r2SCAN predicts that GaY<sub>4</sub>Si<sub>3</sub> (space group Pmm2) has a bulk modulus B of 88 GPa. r2SCAN gives antiperovskite SnMn<sub>3</sub>N a bulk modulus B of 90 GPa. r2SCAN predicts that CaB<sub>9</sub>N (space group R-3m) has a bulk modulus B of 212 GPa. r2SCAN gives Pt<sub>5</sub>NiSc<sub>6</sub> (space group Cmmm) a bulk modulus B of 142 GPa. r2SCAN+rVV10 predicts that PdSe<sub>6</sub>Cl<sub>2</sub> (space group P2<sub>1</sub>/c) has a bulk modulus B of 22 GPa. r2SCAN+rVV10 gives GdPtBi (space group F-43m) a bulk modulus B of 99 GPa. r2SCAN+rVV10 gives AgKSe (space group P4/nmm) a bulk modulus B of 34 GPa. r2SCAN gives Ga<sub>7</sub>MgSr<sub>2</sub> (space group P-4m2) a bulk modulus B of 54 GPa. r2SCAN predicts that AlTiPt<sub>2</sub> (space group Pmmn) has a bulk modulus B of 209 GPa. r2SCAN+rVV10 predicts that MnYTe<sub>3</sub> (space group P2<sub>1</sub>/m) has a bulk modulus B of 52 GPa. r2SCAN+rVV10 predicts that NOF (space group P2<sub>1</sub>2<sub>1</sub>2<sub>1</sub>) has a bulk modulus B of 11 GPa. r2SCAN gives GaIn<sub>2</sub>Mg<sub>8</sub> (space group C2/m) a bulk modulus B of 45 GPa. r2SCAN+rVV10 predicts that Cd<sub>2</sub>Mg<sub>2</sub>KAs<sub>3</sub> (space group R-3m) has a bulk modulus B of 41 GPa. r2SCAN predicts that Mg2PtSi2 (space group C2/m) has a bulk modulus B of 104 GPa. r2SCAN predicts that Ti4Ru3Pd (space group Pmmm) has a bulk modulus B of 210 GPa. r2SCAN+rVV10 gives Sb2Se3 (space group P21/m) a bulk modulus B of 28 GPa. As measured, Sb2Se3 (Pnma) has a bulk modulus of 32.7 GPa (powder, pressure-volume equation of state). r2SCAN predicts that Fe<sub>3</sub>Ta<sub>2</sub>Sc (space group P4/mmm) has a bulk modulus B of 160 GPa. r2SCAN predicts that Sn<sub>2</sub>Cu<sub>2</sub>HfY (space group P-3m1) has a bulk modulus B of 94 GPa. r2SCAN gives V<sub>3</sub>As<sub>2</sub> (space group P4/m) a bulk modulus B of 107 GPa. r2SCAN+U gives Ba3Hf2VO9 (space group C2/m) a bulk modulus B of 167 GPa. r2SCAN predicts that SnZnBaF<sub>6</sub> (space group P3) has a bulk modulus B of 49 GPa. r2SCAN predicts that Cr<sub>2</sub>Y<sub>2</sub>Si<sub>2</sub>C (space group C2/m) has a bulk modulus B of 105 GPa. r2SCAN+rVV10 predicts that Ba(OH)<sub>2</sub>·3H<sub>2</sub>O (space group Pnma) has a bulk modulus B of 38 GPa. r2SCAN+rVV10 gives Sn<sub>8</sub>Ba<sub>13</sub>Si<sub>6</sub>As<sub>22</sub> (space group I-42m) a bulk modulus B of 38 GPa. r2SCAN predicts that LaPtSn2 (space group P21/m) has a bulk modulus B of 87 GPa. r2SCAN gives AlIn<sub>2</sub>La<sub>9</sub> (space group P4/mmm) a bulk modulus B of 36 GPa. r2SCAN+rVV10 predicts that Cd<sub>2</sub>SrSb<sub>2</sub> (space group P-3m1) has a bulk modulus B of 45 GPa. r2SCAN predicts that Fe<sub>2</sub>YCP (space group Cmcm) has a bulk modulus B of 136 GPa. r2SCAN gives FeTbSi (space group P4/nmm) a bulk modulus B of 93 GPa. r2SCAN gives Ga<sub>2</sub>Au<sub>2</sub>MgLa (space group P-3m1) a bulk modulus B of 90 GPa. r2SCAN gives Pd<sub>3</sub>Zr<sub>2</sub> (space group Cmcm) a bulk modulus B of 152 GPa. r2SCAN+rVV10 gives WTe<sub>2</sub> (space group C2/m) a bulk modulus B of 42 GPa.